Within Stillinger-Weber (force field), CdHgSTe (R3m, rhombohedral) (biaxially strained by +0.75% in the (10-10) plane) is found to have an average volume per atom of 29 Å^3/atom.

AlGaNP (P3m1, trigonal) (biaxially strained by -3% in the (10-10) plane) was studied in r2SCAN+rVV10, where its average volume per atom equals 15 Å^3/atom.

TaSiC2 (P3m1) (+2.25% biaxial strain in the (0001) plane) was studied in MACE-MPA-0 (machine-learned potential), where its average volume per atom equals 13 Å^3/atom.

TiSSe (P3m1) was studied in PBE+D3(BJ), where its average volume per atom equals 19 Å^3/atom.

Experimentally, CSi (R3m) has a volume of 10.33 Å³/atom (diffraction). Within DFT-PBE, CSi (P3m1, trigonal) is found to have an average volume per atom of 11 Å^3/atom.

Within PET-OMat-S (machine-learned potential), Si4Ta3Zr (Pmm2, orthorhombic) is found to have an average volume per atom of 17 Å^3/atom.

AgInO (Cmme, orthorhombic) was studied in DFT-PBEsol, where its average volume per atom equals 18 Å^3/atom.

Within EAM (force field), Ag2W3 (Fmmm, orthorhombic) (biaxially strained by -1.2% in the (100) plane) is found to have an average volume per atom of 17 Å^3/atom.

Within DFT-PBE, AlAs4In3 (Pmm2, orthorhombic) is found to have an average volume per atom of 28 Å^3/atom.

Measurements on unstrained Nb2O5 (C2/c) find a volume of 11.91 Å³/atom (diffraction). Nb2O5 (Cmmm, orthorhombic) (under uniaxial strain of -1% in the [001] direction) was studied in DFT-PBEsol, where its average volume per atom equals 14 Å^3/atom.

In experiments on SnO2 (P42/mnm), the volume is 11.91 Å³/atom (diffraction). SnO2 (R32) was studied in DFT (LDA), where its average volume per atom equals 25 Å^3/atom.

ScInN2 (R-3m) (+1% biaxial strain in the (10-10) plane) was studied in PET-OMAD-S+D3(BJ) (machine-learned potential), where its average volume per atom equals 12 Å^3/atom.

AgGeLiS3 (P21, monoclinic) was studied in DFT-PBE, where its average volume per atom equals 22 Å^3/atom.

Experimentally, unstrained CTi (Fm-3m) has a volume of 10.13 Å³/atom (diffraction). CTi (P63/mmc, hexagonal) (biaxially strained by +2% in the (10-10) plane) was studied in GFN1-xTB (tight binding), where its average volume per atom equals 12 Å^3/atom.

Experiment gives unstrained O3SrTi (Pm-3m) a volume of 11.85 Å³/atom (diffraction). Within rigid-ion Morse (force field), O3SrTi (P63/mmc, hexagonal) (biaxially strained by +2.4% in the (0001) plane) is found to have an average volume per atom of 13 Å^3/atom.

In experiments on Se (P21/c) at ambient pressure, the volume is 30.28 Å³/atom (diffraction). Within DFT-PBE, Se (C2/m) (at 4.5 GPa) is found to have an average volume per atom of 22 Å^3/atom.

As measured, As3H2NaO9 (P-1) has a volume of 11.56 Å³/atom (diffraction). Within DFT-PBEsol, As3H2NaO9 (P-1, triclinic) is found to have an average volume per atom of 12 Å^3/atom.

AuScTe2 (P-3m1, trigonal) was studied in optB88-vdW, where its average volume per atom equals 27 Å^3/atom.

Within DFT-PBEsol, AsAuCa2 (Fm-3m, cubic) (biaxially strained by +1.5% in the (110) plane) is found to have an average volume per atom of 23 Å^3/atom.

As measured, unstrained FeNi (P4/mmm) has a volume of 11.49 Å³/atom (diffraction). Within DFT-PBEsol, FeNi (R-3m, rhombohedral) (under uniaxial strain of -1% in the [11-20] direction) is found to have an average volume per atom of 11 Å^3/atom.

Within SevenNet-l3i5 (machine-learned potential), Pd2Si2Th (I4/mmm, tetragonal) is found to have an average volume per atom of 18 Å^3/atom.

In the lab, LuTaO4 (P2/c) shows a volume of 11.92 Å³/atom (diffraction). LuTaO4 (P-4m2) was studied in DFT-PBE, where its average volume per atom equals 11 Å^3/atom.

Ge2MgMnN4 (Cm, monoclinic) was studied in SevenNet-0 (machine-learned potential), where its average volume per atom equals 14 Å^3/atom.

Within PBEsol+U, K2O4ZnZr (F-43m, cubic) (at 1.5 GPa) is found to have an average volume per atom of 20 Å^3/atom.